Shear modulus: calculated and measured

### α-Hf
| source | value | notes |
|---|---|---|
| vdW-DF3-opt2 | 54.9 GPa | calculated |
| r2SCAN+rVV10 | 62.8 GPa | calculated |
| r²SCAN | 62 GPa | calculated |
| PBE0 | 79 GPa | calculated |
| GGA-PBEsol | 56.19 GPa | calculated |
| HSEsol | 72.7 GPa | calculated |
| PET-OMAD-S (machine-learned potential) | 45.24 GPa | calculated |
| GGA-PBE | 55.9 GPa | calculated |
| measured | 56 GPa | 293 K |
| measured | 55.8 GPa | single crystal, Hill average of measured single-crystal constants |
| measured | 54.2 GPa | hcp, 293 K |

### Fe (Im-3m)
| source | value | notes |
|---|---|---|
| GGA-PBEsol | 98.97 GPa | calculated |
| GGA-PBE | 69.33 GPa | calculated |
| PET-OMat-S (machine-learned potential) | 81.4 GPa | calculated |
| EAM (force field) | 80.37 GPa | calculated |
| LDA | 116.8 GPa | calculated |
| measured | 80 GPa | 99.9+% purity |
| measured | 82 GPa | α bcc |

### omega-phase Zr
| source | value | notes |
|---|---|---|
| CHGNet 0.3.0 (machine-learned potential) | 9.98 GPa | calculated |
| PET-OMat-S (machine-learned potential) | 43.01 GPa | calculated |
| r2SCAN+D4 | 50 GPa | calculated |
| LDA | 43.34 GPa | calculated |
| r²SCAN | 50 GPa | calculated |
| GGA-PBE | 44.79 GPa | calculated |
| PW91 | 45.12 GPa | calculated |
| GGA-PBEsol | 45.57 GPa | calculated |
| measured | 45.1 GPa | ultrasonic interferometry at 6.9-10.9 GPa |

### monoclinic CePO4
| source | value | notes |
|---|---|---|
| r2SCAN0 | 58.8 GPa | calculated |
| revPBE | 41.7 GPa | calculated |
| r2SCAN+U | 55.3 GPa | calculated |
| GGA-PBEsol | 53.3 GPa | calculated |
| GGA-PBE | 47.5 GPa | calculated |
| PBE0 | 54.3 GPa | calculated |
| LDA | 56.6 GPa | calculated |
| HSE | 53.7 GPa | calculated |
| measured | 58 GPa | polycrystal |